Simulation summary

1. Al1 F4 Tl1 (P4/mmm): r²SCAN+rVV10 atomic volume 13.7 A^3/atom; vs measured: volume = 14.23 Å³/atom (diffraction)
2. Ba2FeRuO6 (P63mc): r2SCAN atomic volume 13.6 A^3/atom
3. Cd1 Mg1 S2 (I-42d): r²SCANh atomic volume 23.9 A^3/atom
4. NaLaZr2O6 (Imm2): r2SCAN atomic volume 13.5 A^3/atom
5. MgH(BH4) (P212121): r2SCAN atomic volume 13.7 A^3/atom
6. Bi1 S3 Tl3 (R3m): r²SCAN+rVV10 atomic volume 27.9 A^3/atom
7. Co1 F3 (C2/m): PBE+U atomic volume 13.6 A^3/atom; vs measured: Co1 F3 (R-3c): volume = 12.09 Å³/atom (diffraction)
8. Al8 La2 Pd9 (R-3m): PBE atomic volume 17.2 A^3/atom
9. KAlBr4 (Pnna): r²SCAN+rVV10 atomic volume 32.5 A^3/atom
10. Ba1 Lu2 O5 Zn1 (Imm2): r2SCAN atomic volume 13.4 A^3/atom
11. Cl1 Sb1 Se1 (R-3m): optB86b-vdW atomic volume 28.5 A^3/atom
12. GeIBr2 (C2/m): r²SCAN+rVV10 atomic volume 37.7 A^3/atom
13. Cs2LiGdI6 (R-3m): PBE atomic volume 45.5 A^3/atom
14. Ca1 Fe1 O2 (P-4m2): r²SCAN+U+rVV10 atomic volume 12.3 A^3/atom; vs measured: Ca1 Fe1 O2 (P4/mmm): volume = 12.69 Å³/atom (diffraction)
15. Mn3(NH3)Se3 (P21/m): r²SCAN+rVV10 atomic volume 17.9 A^3/atom
16. Li2 Mg1 Se4 Si1 (I-4): r²SCAN+rVV10 atomic volume 23.4 A^3/atom
17. Ag2 Li1 O4 V1 (Pc): r2SCAN atomic volume 13.2 A^3/atom
18. B1 Na1 S4 Ta3 (Pm): r2SCAN atomic volume 18.4 A^3/atom
19. Al2 Se3 (Cc): HSEsol atomic volume 24.5 A^3/atom; vs measured: volume = 24.63 Å³/atom (diffraction)
20. Mn1 O4 V1 (I41md): r²SCAN+rVV10 atomic volume 9.5 A^3/atom
21. calcite-type SrCO3 (R-3c): r2SCAN atomic volume 14.4 A^3/atom; vs measured: SrCO3 (Pnma): volume = 12.84 Å³/atom (diffraction)
22. Cs2 Re1 Se4 (Pnma): r²SCAN+rVV10 atomic volume 35.2 A^3/atom
23. Fe3 Li4 O8 W1 (C2): r²SCAN+U atomic volume 9.6 A^3/atom
24. Be2 Si2 Ti1 (P-3m1): r2SCAN atomic volume 13.4 A^3/atom